ordered Sn0.5Si0.5O2 (space group #20)
functional: PBEsol
calculated largest energy gap near the Fermi level: 2.897 eV
calculated gap between the highest occupied and lowest unoccupied levels: 2.897 eV

(110) Ba2Te3 surface (space group #109), 4.7-Å-thick slab
functional: PBE
surface formation energy: 0.2 J/m²

InN (space group F-43m), (110) surface, 8.8 Å film
functional: optB88-vdW
calculated smallest direct gap: 0.547 eV
observed: bulk InN (zincblende, F-43m): band gap 0.61 eV (direct)

(100) D022 VNi3 surface, 5.3-Å-thick slab
functional: WC
calculated energy gap: 0.0 eV

zinc-blende SnC
functional: MACE-MPA-0 (machine-learned potential)
VRH Poisson's ratio: 0.339
longitudinal acoustic velocity (polycrystalline average): 5.416 km s⁻¹
polycrystalline shear wave velocity: 2.673 km s⁻¹
Debye temperature from elastic constants: 354.0 K

CoSn2 (space group #140), neutral missing Co atom (V_Co), 24-site supercell, μ_Sn at the Sn-rich limit
functional: PET-OMat-S (machine-learned potential)
defect formation energy: 0.3 eV

Ga2Al3As5 (space group R3m)
functional: LAK
remark: doubtful: it includes the strain energy of another functional's geometry
formation enthalpy: -0.5 eV per atom

S phase (MgCuAl2), (010) surface, 9.2-Å-thick slab
functional: PET-OMat-S (machine-learned potential)
surface formation energy: 0.9 J/m²

KPtS6I (space group P312), (11-20) surface, 9.2 Å film
functional: PET-MAD-S 1.6 (machine-learned potential)
surface formation energy: 0.1 J/m²

SiO2 (space group #33)
functional: PBE
calculated smallest direct gap: 5.739 eV
observed: SiO2 (P42/mnm): optical gap 8.75 eV (single crystal, 290 K, optical absorption threshold)

Y2Hf2O7 (space group C2/m)
functional: PBEsol
cell volume per atom: 16 Å³ per atom

rock-salt PbSe (space group Fm-3m), (001) surface, 12.4 Å film
functional: SCAN
ionisation energy: 4.6 eV

(100) ordered RuGe0.5Si0.5 surface (space group #4), 14.4-Å-thick slab
functional: PBE
mean NN distance: 2.439 angstrom
height difference between the highest and lowest nuclei in the film: 12.93 angstrom
closest atom–atom distance: 2.390 angstrom

TiAl2 (space group Cmmm), (100) surface, 5.9 Å film
functional: RPBE
work function φ: 4.1 eV

(100) MoP2 surface (space group #12), 14.7-Å-thick slab
functional: PET-OMAD-S (machine-learned potential)
surface formation energy: 1.7 J/m²

HfSnS4 (space group #164), neutral missing S atom (V_S) (next to 3 Sn), relative to the pure elements, supercell of 24 atoms
functional: PBE+D3(BJ)
defect formation energy: 1.9 eV

(11-20) ordered MgS0.75Te0.25 surface (space group #156), 6.2-Å-thick slab
functional: rSCAN
calculated energy gap: 3.1 eV

SiC3 (space group #42)
functional: PET-OMat-S (machine-learned potential)
cell volume per atom: 8 Å³ per atom

Fe2Ni2AsP (space group R-3m)
functional: PBEsol
mean density of states in a window of roughly ±0.2 eV centred on E_F: 0.989 states/eV per atom
spin polarisation near the Fermi level: -61.00 %
largest atomic spin magnetic moment: 0.627 μ_B

(11-20) MnHgSeTe surface (space group #156), 4.4-Å-thick slab
functional: PBEsol
remark: not the ground state
magnetic moment per atom: 1.2 μ_B/atom

(100) Na3VO4 surface (space group #121), 12.5-Å-thick slab
functional: HSE06
calculated smallest direct gap: 3.873 eV

cubic BaSnO3, neutral missing Ba atom (V_Ba), periodic cell with 40 atoms
functional: PBE
calculated largest energy gap near the Fermi level: 0.506 eV
calculated gap between the highest occupied and lowest unoccupied levels: 0.000 eV
observed: undoped BaSnO3 (perovskite, Pm-3m): band gap 3.1 eV

ordered Sc0.25Al0.75N (space group #221)
functional: LDA
cell volume per atom: 9 Å³ per atom

rock-salt ScSb (space group Fm-3m), (001) surface, 5.9 Å film
functional: RPBE
remark: doubtful: it includes the strain energy of another functional's geometry
surface formation energy: 0.4 J/m²